Zr₃IrGa₅ [#189]
functional: PBEsol
remark: without LO-TO splitting
highest zone-center phonon: 236 cm-1

PdCuSc₂ [#225], same cell size and shape as PdCuAl₂
functional: r2SCAN
remark: without LO-TO splitting
highest zone-center phonon: 329 cm-1

TiGe₃C₄ [#156]
functional: PET-MAD-S 1.6 (machine-learned potential)
remark: without LO-TO splitting
highest zone-center phonon: 748 cm-1

Al₂BiPTe₄ [#10]
functional: PET-OMAD-S (machine-learned potential)
remark: without LO-TO splitting
highest zone-center phonon: 250 cm-1

TiZn₂Al [#123]
functional: HISS+SOC
remark: without LO-TO splitting
highest zone-center phonon: 358 cm-1

Ti₃Mn [#71]
functional: PBEsol
remark: without LO-TO splitting
highest zone-center phonon: 271 cm-1

Ge₂N₂O [#36], +3% [010] uniaxial strain
functional: PBEsol
remark: without LO-TO splitting
highest zone-center phonon: 881 cm-1

TaNiAl [#187]
functional: MACE-MPA-0 (machine-learned potential)
remark: without LO-TO splitting
highest zone-center phonon: 340 cm-1

alpha-TiPt, [100]–[010] shear strain: +3.38%
functional: r2SCAN
remark: without LO-TO splitting
highest zone-center phonon: 258 cm-1

Co₂PdPt₅ [#139]
functional: PBEsol
remark: without LO-TO splitting
highest zone-center phonon: 245 cm-1

epsilon-Ag3Sn [Pmmn], -2% biaxial strain in the (001) plane
functional: r2SCAN
remark: without LO-TO splitting
highest zone-center phonon: 164 cm-1

InAlSe₂ [#12]
functional: r2SCAN
remark: without LO-TO splitting
highest zone-center phonon: 445 cm-1

Mo2IrNi [I4/mmm]
functional: PET-OMat-S (machine-learned potential)
remark: without LO-TO splitting
highest zone-center phonon: 223 cm-1

SrCdO₂ [#166]
functional: r2SCAN
remark: without LO-TO splitting
highest zone-center phonon: 443 cm-1

Rb₃BAs₂ [#15], pressurized to 1.5 GPa
functional: PET-MAD-S 1.6 (machine-learned potential)
remark: without LO-TO splitting
highest zone-center phonon: 1026 cm-1

La₆Sb₂Se₃S [#5]
functional: PET-OMat-S (machine-learned potential)
remark: without LO-TO splitting
highest zone-center phonon: 212 cm-1

SrLaInSn [#216]
functional: BEEF-vdW
remark: without LO-TO splitting
highest zone-center phonon: 116 cm-1

C15 TaV2 [Fd-3m], +0.8% biaxial strain in the (111) plane
functional: PBEsol
remark: without LO-TO splitting
highest zone-center phonon: 369 cm-1

HgZn₃S₄ [#8], pressurized to 2 GPa
functional: MACE-MPA-0 (machine-learned potential)
remark: without LO-TO splitting
highest zone-center phonon: 319 cm-1

AuInSe2 [R-3m]
functional: PET-OMat-S (machine-learned potential)
remark: without LO-TO splitting
highest zone-center phonon: 241 cm-1

CdCN₂ [#166]
functional: PET-OMat-S (machine-learned potential)
remark: without LO-TO splitting
highest zone-center phonon: 2027 cm-1

rock-salt InN [Fm-3m], +1% uniaxial strain along [111]
functional: PET-OMAD-S (machine-learned potential)
remark: without LO-TO splitting
highest zone-center phonon: 287 cm-1
measured: InN (F-43m): highest zone-centre phonon 457 cm⁻¹ (film, Raman scattering)

MgZnHg₄Se₄Te₂ [#8], pressurized to 2 GPa
functional: PET-MAD-S 1.6 (machine-learned potential)
remark: without LO-TO splitting
highest zone-center phonon: 287 cm-1

Cu₂CdSiSeTe₃ [#8], -1% [100] uniaxial strain
functional: PBEsol
remark: without LO-TO splitting
highest zone-center phonon: 366 cm-1